Simulation summary

sulfurous dichloride (space group No. 11) by SevenNet-l3i5+D3(BJ) (machine-learned potential) → VRH shear modulus G 3.74 GPa, VRH Young's modulus 9.78 GPa, Poisson's ratio ν$_{H}$ in the Hill approximation 0.307
RePbF$_{6}$ (space group No. 148) by BEEF-vdW → max. atomic spin moment m$_{s}$ 2.449 μ_B
dibismuth tritelluride (space group No. 12) by LDA → V/N 33.2 Å³ per atom [lab value: Bi2Te3 (R-3m): volume 33.87 Å³/atom (diffraction)]
AgK$_{3}$O$_{2}$ (space group No. 72) by PBEsol → CBM effective mass 0.75 m₀
HgSn$_{2}$MgTe$_{4}$ (space group No. 10) by PBEsol → K$_{0}$ 50 GPa
B$_{4}$N$_{2}$AsP (space group No. 6), under 4.5 GPa by r2SCAN → longest As–neighbour distance in the first coordination sphere 2.019 Å, ΔV/V -2.023 %
Al$_{4}$P$_{3}$Sb (space group No. 160), -1.2% axial strain in the [0001] direction by r2SCAN → wavenumber of the lowest-lying optical phonon at the Brillouin zone centre (negative if imaginary) 58.02 cm-1, isotropic average of the lattice thermal conductivity tensor at 300 K 34.53 W m-1 K-1, phonon thermal conductivity κ$_{ph}$ in the plane normal to c at 300 K 44.84 W m-1 K-1, κ$_{l}$,avg (300 K, no isotope scattering) 34.88 W m-1 K-1
ZnWNb$_{6}$ (space group No. 139) by LDA → density of states within about 0.2 eV of the Fermi energy 1.103 states/eV per atom
Al$_{6}$P$_{3}$As$_{2}$Sb (space group No. 115) by PET-MAD-S 1.6 (machine-learned potential) → elastic stiffness coefficient c$_{44}$ 53.18 GPa, Poisson's ratio ν$_{H}$ in the Hill approximation 0.258, estimated Vickers hardness (empirical correlation) 6.058 GPa, aggregate compressional wave velocity V$_{P}$ 6.184 km s⁻¹, v$_{t}$ (polycrystal) 3.534 km s⁻¹, θ$_{D}$^el 413.1 K
Cd2Zn4SeTe5 (space group P3m1) by PBEsol → wavenumber of the lowest-lying optical phonon at the Brillouin zone centre (negative if imaginary) 21.46 cm-1, isotropic average of the lattice thermal conductivity tensor at 300 K 3.232 W m-1 K-1, phonon thermal conductivity κ$_{ph}$ in the plane normal to c at 300 K 3.534 W m-1 K-1, κ$_{l}$,avg (300 K, no isotope scattering) 3.286 W m-1 K-1
PtNa$_{2}$I$_{6}$ (space group No. 148) by PET-OMat-S+D3(BJ) (machine-learned potential) → formation energy from the elements -0.94 eV atom⁻¹
La$_{5}$SbP$_{4}$ (space group No. 71) by PBEsol → wavenumber of the lowest-lying optical phonon at the Brillouin zone centre (negative if imaginary) 60.45 cm-1
praseodymium orthochromite (space group No. 167) by PBEsol → density of states within about 0.2 eV of the Fermi energy 1.574 states/eV per atom, spin polarization near the Fermi level 99.28 %, max. atomic spin moment m$_{s}$ 2.245 μ_B [lab value: PrCrO3 (orthorhombic perovskite, Pnma): ordered moment 2.5 μB (for Cr, neutron diffraction)]
zinc-blende magnesium selenide by LDA → VRH shear modulus G 15.53 GPa, VRH Young's modulus 42.31 GPa, elastic stiffness coefficient c$_{11}$ 62.53 GPa, elastic stiffness coefficient c$_{12}$ 45.56 GPa, elastic stiffness coefficient c$_{44}$ 23.25 GPa, Poisson's ratio ν$_{H}$ in the Hill approximation 0.362
Al$_{4}$NAs$_{2}$P (space group No. 156) by PBEsol → elastic stiffness coefficient c$_{44}$ 33.51 GPa, Poisson's ratio ν$_{H}$ in the Hill approximation 0.337, estimated Vickers hardness (empirical correlation) 4.857 GPa, aggregate compressional wave velocity V$_{P}$ 6.259 km s⁻¹, v$_{t}$ (polycrystal) 3.106 km s⁻¹, θ$_{D}$^el 389.9 K
RhLiSSe (space group No. 160) by PBEsol → formation energy from the elements -0.75 eV atom⁻¹
IrCoSi2 (space group P21) by mBEEF (remark: doubtful: it includes the strain energy of another functional's geometry) → formation energy from the elements -0.53 eV atom⁻¹
Co$_{2}$W (space group No. 71) by OFR2 → computed E$_{g}$ 0.00 eV
Al$_{2}$GaIn$_{3}$N$_{6}$ (space group No. 156) by PET-MAD-S 1.6+D3(BJ) (machine-learned potential) → wavenumber of the lowest-lying optical phonon at the Brillouin zone centre (negative if imaginary) 55.39 cm-1, isotropic average of the lattice thermal conductivity tensor at 300 K 56.57 W m-1 K-1, phonon thermal conductivity κ$_{ph}$ in the plane normal to c at 300 K 68.52 W m-1 K-1, c-axis lattice thermal conductivity at 300 K 32.67 W m-1 K-1, κ$_{l}$,avg (300 K, no isotope scattering) 57.38 W m-1 K-1
Ca2PI (space group P-3m1) by PET-OMat-S (machine-learned potential) → elastic stiffness coefficient c$_{44}$ 3.28 GPa, Poisson's ratio ν$_{H}$ in the Hill approximation 0.328, aggregate compressional wave velocity V$_{P}$ 3.803 km s⁻¹, v$_{t}$ (polycrystal) 1.924 km s⁻¹, θ$_{D}$^el 204.7 K
MoWSe$_{4}$ (space group No. 8), under 6 GPa by rVV10 → V/N 19.5 Å³ per atom
YLaSe$_{4}$ (space group No. 12) by r2SCAN → static relative permittivity 12.7
HZnOF (space group Pnma) by HSE06 → computed E$_{g}$ (direct) 4.762 eV
MgCu$_{2}$SiSe$_{2}$Te$_{2}$ (space group No. 5) by r2SCAN → average distance from the Mg site to its 4 nearest neighbors 2.703 Å